{"formula": "monoclinic Li2WO6Te", "sg": "P21/c", "xc": "B3LYP", "mean atomic volume [Å3/atom]": 12.8, "lab value": "volume = 12.21 Å³/atom (293 K, diffraction)"}